DFT results

Compound & Space group & Case & experimental value & Functional & Remark & top zone-centre optical mode [1/cm] \\
\hline
zinc-blende BeS & F$\bar{4}$3m, cubic & biaxially strained by +1.5% in the (001) plane & - & PET-OMat-S (machine-learned potential) & without LO-TO splitting & 544 \\
hafnium gallium antimonide Hf$_2$GaSb$_3$ & P$\bar{4}$m2, tetragonal & at a pressure of 6 GPa & - & HISS & without LO-TO splitting & 222 \\
TiNbGa2As2 & P4mm & on the lattice of TiNbSi2As2 & - & PBEsol & without LO-TO splitting & 310 \\
MgNiO2 & I41/amd & +2% biaxial strain in the (001) plane & - & MACE-MPA-0 (machine-learned potential) & not the ground state; without LO-TO splitting & 444 \\
B$_4$N$_2$PAs & R3m, rhombohedral & uniaxially strained by +0.8% along [11$\bar{2}$0] & - & SevenNet-l3i5 (machine-learned potential) & without LO-TO splitting & 1088 \\
intermetallic InAgCu$_2$Sn$_8$ & I4/mmm, tetragonal & - & - & PBEsol & without LO-TO splitting & 154 \\
cesium gallium telluride CsGaTe$_2$ & P$\bar{1}$, triclinic & - & - & PET-OMAD-S (machine-learned potential) & doubtful; without LO-TO splitting & 221 \\
Ga$_2$Al$_2$P$_2$AsSb & Pmm2, orthorhombic & - & - & PBEsol & without LO-TO splitting & 411 \\
strontium iridium rhodium selenide SrIrRhSe$_6$ & P312, trigonal & - & - & HSE06 & without LO-TO splitting & 223 \\
chalcopyrite MgGeAs$_2$ & - & at a pressure of 4.5 GPa & - & r2SCAN & without LO-TO splitting & 322 \\
barium copper nickel germanide Ba$_2$CuNiGe$_6$ & Amm2, orthorhombic & at a pressure of 8 GPa & - & MACE-MPA-0 (machine-learned potential) & without LO-TO splitting & 248 \\
Cu2O & Pn-3m & +0.75% uniaxial strain along [111] & unstrained Cu2O (cuprite, Pn-3m): highest zone-centre phonon = 605 cm⁻¹ (single crystal, infrared reflectance with Kramers-Kronig transformation) & PBEsol & without LO-TO splitting & 654 \\